{"compound": "Ba₃BiO₅", "space_group": "P4/m, tetragonal", "method": "r2SCAN+rVV10", "D_calc [g/cm^3]": 6.77, "decomposition energy (negative if stable) [meV atom⁻¹]": 41, "crystal binding energy relative to isolated atoms [eV atom⁻¹]": 4.96}
{"compound": "BaSrTa₂O₇", "space_group": "Immm, orthorhombic", "method": "an optimally tuned hybrid (PBE-based)", "short-range HFX fraction αSR (tuned) [%]": 24.8, "spatial spread of the Wannier orbital on which the hybrid functional is tuned [Å²]": 1.23}
{"compound": "SrCrN₂", "space_group": "P2₁/c, monoclinic", "method": "r2SCAN meta-GGA", "cell volume per atom [Å³ per atom]": 14.8}
{"compound": "Ba₂AsF(110) slab", "space_group": "Pca2₁, orthorhombic", "method": "r2SCAN+rVV10", "depth of the conduction band minimum below the vacuum level in semilocal DFT [eV]": 1.76, "ionisation energy I at the semilocal level [eV]": 3.21}
{"compound": "ordered Mg₀.₈Cd₀.₂S", "space_group": "I4/m, tetragonal", "system": "nitrogen incorporated on the sulfur sublattice (N(S))", "method": "the study of a defect (r2SCAN, against HSE06's band edges)", "defect formation energy at mid-gap under the most favorable growth conditions [eV]": 2.34}
{"compound": "La16AgBiIn14O48", "space_group": "P1", "method": "r2SCANh", "formation energy from the elements [eV atom⁻¹]": -2.73}
{"compound": "VO[BO₂F(OH)](011) slab", "space_group": "P2₁2₁2₁, orthorhombic", "method": "r2SCAN+U+rVV10", "E_surf [J/m2]": 0.42}
{"compound": "NiZnAs", "space_group": "F4̄3m, cubic", "method": "r2SCAN meta-GGA", "formation energy from the elements [eV atom⁻¹]": -0.26}
{"compound": "LiH2AsO4", "space_group": "C2", "method": "r2SCAN+D4", "rigidity modulus [GPa]": 17, "modulus of elasticity in tension [GPa]": 43}
{"compound": "LaBiO4", "space_group": "C2/c", "method": "r2SCAN meta-GGA", "cell volume per atom [Å³ per atom]": 14.5}
{"compound": "Mg₂₇Te₂₃S₄", "space_group": "F4̄3m, cubic", "method": "r2SCAN+rVV10", "formation energy from the elements [eV atom⁻¹]": -1.09}
{"compound": "Zn₂NiO₄", "space_group": "P4₁22, tetragonal", "system": "element: O", "method": "r2SCAN meta-GGA", "surface oxygen vacancy formation energy [eV]": 0.43}
{"compound": "Ba3Pd7B2", "space_group": "R-3m", "method": "r2SCAN meta-GGA", "net magnetic moment μ [μB per atom]": 0.00}
{"compound": "Ni3In2Sn", "space_group": "P6/mmm", "method": "r2SCAN meta-GGA", "formation energy from the elements [eV atom⁻¹]": -0.22}
{"compound": "V₆ReFe(001) slab", "space_group": "I4/mmm, tetragonal", "method": "r2SCAN meta-GGA", "E_surf [J/m2]": 2.87}
{"compound": "MgIn₅", "space_group": "I4/mcm, tetragonal", "method": "r2SCAN+rVV10", "remark": "with most of the surface rearranged", "average surface energy of the equilibrium crystal shape [J/m2]": 0.58, "percentage area of the main crystallographic form in the equilibrium habit [%]": 27, "equilibrium crystal shape (ECS) flatness": 1, "Wulff shape elongation": 1.03, "sphericity of the Wulff shape": 0.97, "formation energy of a 5 nm nanoparticle [eV atom⁻¹]": 0.095}
{"compound": "Pt₂Ti₉N₈", "space_group": "I4/mmm, tetragonal", "method": "r2SCAN meta-GGA", "D_calc [g/cm^3]": 7.71, "decomposition energy (negative if stable) [meV atom⁻¹]": 87, "crystal binding energy relative to isolated atoms [eV atom⁻¹]": 6.54, "density of states at the Fermi level [per eV per atom]": 0.40}
{"compound": "TaMoO4", "space_group": "Cmmm", "method": "r2SCAN meta-GGA", "D_calc [g/cm^3]": 7.97, "decomposition energy (negative if stable) [meV atom⁻¹]": 71, "crystal binding energy relative to isolated atoms [eV atom⁻¹]": 6.68}
{"compound": "brannerite-type zinc metavanadate(001) slab", "method": "r2SCAN+U+rVV10", "ionization potential [eV]": 7.00}
{"compound": "CsSrSb", "space_group": "Pnma, orthorhombic", "method": "HSE06+D3", "theoretical smallest direct band-gap energy Eg,dir [eV]": 2.20, "theoretical band gap with SOC [eV]": 2.08, "D_calc [g/cm^3]": 4.60, "decomposition energy (negative if stable) [meV atom⁻¹]": -30}
{"compound": "NbCu₄In₅", "space_group": "P4/mmm, tetragonal", "method": "r2SCAN meta-GGA", "formation energy from the elements [eV atom⁻¹]": 0.03}
{"compound": "In₆S₇ (hexaindium heptasulfide)", "space_group": "P2₁/m, monoclinic", "method": "HSE06 hybrid DFT", "theoretical band gap [eV]": 0.92, "expt.": "band gap = 0.64 eV (single crystal, electrical conductivity and Hall coefficient against temperature)"}
{"compound": "Tb₃InSe₆", "space_group": "Pnnm, orthorhombic", "method": "r2SCAN meta-GGA", "remark": "4f moments left out", "net magnetic moment μ [μB per atom]": 0.00}
{"compound": "Hf₂CuAu₃", "space_group": "P4/nmm, tetragonal", "method": "r2SCAN meta-GGA", "formation energy from the elements [eV atom⁻¹]": -0.46}